Computed values

We ran hybrid DFT (HSE06) on a neutral P-on-N antisite in Ga4NP2As (space group Pmm2) (32-atom cell) and found that its calculated largest eigenvalue gap in the neighborhood of the Fermi level is 1.054 eV and its calculated energy separation between the highest filled and lowest empty states is 1.054 eV.

We ran hybrid DFT (HSE06) on monoclinic BiLuO6Sr2 (space group C2/m) and found that its calculated largest eigenvalue gap in the neighborhood of the Fermi level is 3.571 eV and its calculated energy separation between the highest filled and lowest empty states is 3.571 eV.

When cubic CaO4Y2 (space group Fd-3m) is calculated with DFT (PBEsol), the calculated largest eigenvalue gap in the neighborhood of the Fermi level is 4.171 eV and the calculated energy separation between the highest filled and lowest empty states is 4.171 eV.

When Cd substituting for Li (site 1 of 2) in orthorhombic Li2O3Ta (space group Fddd) (12.5% Cd) is calculated with hybrid DFT (HSE06), the calculated largest eigenvalue gap in the neighborhood of the Fermi level is 2.727 eV.

When Se substituting for F (2-fold site) in a sheet of F2OPt (1 in 16) is calculated with DFT (r2SCAN), the calculated largest eigenvalue gap in the neighborhood of the Fermi level is 0.507 eV and the calculated energy separation between the highest filled and lowest empty states is 0.507 eV.

We ran DFT (r2SCAN) on As substituting for Te in monoclinic ordered Mg0.5Hg0.5Te (space group C2/c) (1 in 16) (remark: doubtful: the cells may differ in a second way, such as a distortion that only some of them made, so their differences needn't come from the stated change) and found that its calculated largest eigenvalue gap in the neighborhood of the Fermi level is 1.208 eV.

We ran hybrid DFT (HSE06) on monoclinic aluminium oxide (space group Pm) and found that its calculated largest eigenvalue gap in the neighborhood of the Fermi level is 6.273 eV and its calculated energy separation between the highest filled and lowest empty states is 6.273 eV. Experiment gives Al2O3 (R-3c) a band gap of 8.8 eV.

We ran DFT (LDA) on a neutral Hg vacancy defect in monoclinic mercury(I) tungstate (space group C2/c) (28-atom cell) and found that its calculated largest eigenvalue gap in the neighborhood of the Fermi level is 1.357 eV and its calculated energy separation between the highest filled and lowest empty states is 1.357 eV.

When wolframite indium orthoniobate is calculated with PBEsol0, the calculated largest eigenvalue gap in the neighborhood of the Fermi level is 5.507 eV and the calculated energy separation between the highest filled and lowest empty states is 5.507 eV.

We ran B1WC on rhombohedral BaS2Tl2 (space group R-3m) and found that its calculated largest eigenvalue gap in the neighborhood of the Fermi level is 2.342 eV and its calculated energy separation between the highest filled and lowest empty states is 2.342 eV.

When vanadium substituting for Cr in scheelite-type strontium chromate(VI) (12.5% V) is calculated with DFT (PBEsol), the calculated largest eigenvalue gap in the neighborhood of the Fermi level is 2.212 eV and the calculated energy separation between the highest filled and lowest empty states is 0.038 eV. Measurements on undoped SrCrO4 (P21/c) find a band gap of 2.44 eV (powder, UV-visible diffuse reflectance).

We ran hybrid DFT (HSE06) on a neutral Br self-interstitial in hexagonal As4BrKO6 (space group P6/mmm) (36-atom cell) and found that its calculated largest eigenvalue gap in the neighborhood of the Fermi level is 2.604 eV, its calculated energy separation between the highest filled and lowest empty states is 1.524 eV, its total magnetization of the cell is 1 μ_B and its largest local magnetic moment (spin contribution) is 0.395 μ_B.

We ran hybrid DFT (HSE06) on Cd substituting for Ga (site 1 of 4) in rhombohedral AlAs2Ga4P3 (space group R3m) (1 in 16) and found that its calculated largest eigenvalue gap in the neighborhood of the Fermi level is 1.532 eV and its calculated energy separation between the highest filled and lowest empty states is 0.000 eV.

When a neutral Se vacancy defect (next to 4 Cd) in monoclinic Cd4S3Se2Zn (space group Cm) (30-atom cell) is calculated with DD-RSH-CAM, the calculated largest eigenvalue gap in the neighborhood of the Fermi level is 2.617 eV and the calculated energy separation between the highest filled and lowest empty states is 2.617 eV.

When Pb substituting for In (site 3 of 4) in monoclinic As7Ga3In4 (space group Cm) (1 in 12) is calculated with hybrid DFT (HSE06), the calculated largest eigenvalue gap in the neighborhood of the Fermi level is 0.277 eV and the calculated energy separation between the highest filled and lowest empty states is 0.000 eV.

We ran DFT (r2SCAN) on K substituting for Sr in tetragonal SrTiO3 (space group I4/mcm) (1 in 8) (remark: doubtful: the moment doesn't fit the electron count, so bands are partly filled on this k-mesh) and found that its calculated largest eigenvalue gap in the neighborhood of the Fermi level is 2.248 eV and its calculated energy separation between the highest filled and lowest empty states is 0.000 eV. Experimentally, undoped SrTiO3 (perovskite, I4/mcm) has a band gap of 3.26 eV (single crystal, 3 K, optical absorption).